Calculated properties

With PBEsol, we obtain for W2CSi(11-20) in P-6m2 (10.4 Å thick film) a specific surface energy of 2.87 J m-2.
With HSE06, we obtain for BeCl2 in P-3m1 a calculated direct band gap of 7.749 eV.
With HSE06@PBE, we obtain for a 2D sheet of tetragonal LaOBiS2 (2 layers thick) a calculated direct band gap of 1.017 eV. As measured, bulk LaOBiS2 (tetragonal layered, CeOBiS2 type, P4/nmm) has a band gap of 1.0 eV (powder, diffuse reflectance).
Calculations on a neutral tellurium-site vacancy (next to 4 Bi and 2 Sb) in a sheet of BiSbSe2Te (20-site supercell) with PBEsol yield a separation of the outermost nuclei along the surface normal of 7.219 angstrom, an average outward movement of the atoms coordinating the defect site of -0.144 angstrom and a greatest distance moved by any host atom of 0.283 angstrom.
With SevenNet-l3i5 (machine-learned potential), we obtain for the (001) surface of stishovite (SiO2) in P42/mnm (5.4 Å film) a specific surface energy of 0.70 J m-2. In experiments on SiO2 (amorphous), the mean surface energy is 0.259 J/m² (296 K, surface enthalpy, dried precipitated silica gel, heat of solution calorimetry).
Calculations on Cd2SSe in P3m1 with r2SCAN0 yield a calculated widest band gap in the vicinity of the Fermi level of 2.850 eV and a calculated electronic gap between occupied and empty levels of 2.850 eV.
With PBE+D3(BJ), we obtain for the (111) surface of cubic Ag2O in Pn-3m (5.4 Å film) an electron affinity (EA) of 4.58 eV.
With SCAN, we obtain for a sheet of Sb2S3 in C2/m (3 layers) an electron affinity (EA) of 4.89 eV.
With mBJ, we obtain for tellurium incorporated on the sulfur sublattice in chalcopyrite silver aluminium sulfide (1 in every 16 substituted) a calculated widest band gap in the vicinity of the Fermi level of 2.636 eV and a calculated electronic gap between occupied and empty levels of 2.636 eV. Experimentally, undoped AgAlS2 (chalcopyrite, I-42d) has a band gap of 3.13 eV.
With HSE06, we obtain for a 2D sheet of ordered In0.25Ga0.75Te0.5Se0.25S0.25 (remark: doubtful) an electron affinity (EA) of 3.92 eV.
Calculations on oxygen incorporated on the phosphorus sublattice (site 2 of 3) in In5AlP6 in P-4m2 (1 in every 12 substituted) with PBE+D3(BJ) (remark: doubtful: it includes the strain energy of another functional's geometry) yield a substitutional energy of -1.07 eV.
Calculations on NaGdSSe(11-20) in R3m (4.1 Å thick film) with PBEsol yield a magnetization M of 1.75 μB per atom.
With LDA, we obtain for bismuth incorporated on the rhenium sublattice in MoReS2Te2 in Imm2 (1 in every 4 substituted) (remark: doubtful: it includes the strain energy of another functional's geometry) a substitutional energy of 2.62 eV.
Calculations on ordered Cs0.5Na0.5Cl(11-20) in R-3m (8.9 Å thick film) with SCAN (remark: doubtful: it includes the strain energy of another functional's geometry) yield a specific surface energy of 0.18 J m-2.
With r²SCAN, we obtain for MnZnS2 in P4/mmm a magnetization M of 1.23 μB per atom.
Calculations on hexagonal ReB2 in P63/mmc with PBEsol yield a D(E) averaged from about 0.4 eV below to about 0.4 eV above EF of 0.228 states/eV per atom.
Calculations on IrNiGe2(010) in P2_1/m (3.6 Å thick film) with PW91 yield a D(E) averaged from about 0.2 eV below to about 0.2 eV above EF of 0.661 states/eV per atom.
With rSCAN, we obtain for a neutral tungsten-site vacancy (site 2 of 2) in NbW2MoSe8 in Pmm2 (24-site supercell) a D(E) averaged from about 0.4 eV below to about 0.4 eV above EF of 0.610 states/eV per atom.
Calculations on germanium incorporated on the phosphorus sublattice in SrZnPF in P4/nmm (1 in every 8 substituted) with PBEsol yield a calculated widest band gap in the vicinity of the Fermi level of 0.473 eV and a calculated electronic gap between occupied and empty levels of 0.000 eV.
Calculations on nitratine (NaNO3) in R-3c with PBEsol (remark: doubtful: it includes the strain energy of another functional's geometry) yield a formation energy from the elements of -1.05 eV atom⁻¹. Experimentally, it has a formation enthalpy of -0.963 eV/atom.
Calculations on tetragonal Ba122(101) in I4/mmm (3.7 Å thick film) with PBE (remark: doubtful: it includes the strain energy of another functional's geometry) yield a specific surface energy of 1.09 J m-2.
With RPBE, we obtain for a neutral nitrogen-site vacancy in germanium nitride in I-43d (28-site supercell) a M_tot per cell of 0.913 μB and a maximum local spin moment of 0.108 μB.
Calculations on t-hafnia(100) (5.3 Å thick film) with r²SCAN yield a slab thickness between the outermost nuclei of 3.745 angstrom and a shortest interatomic distance d_min of 2.024 angstrom.
With PBEsol+D3, we obtain for boron incorporated on the carbon sublattice in 3C-silicon carbide in F-43m (1 in every 16 substituted) (remark: doubtful: it includes the strain energy of another functional's geometry) a substitutional energy of 2.09 eV.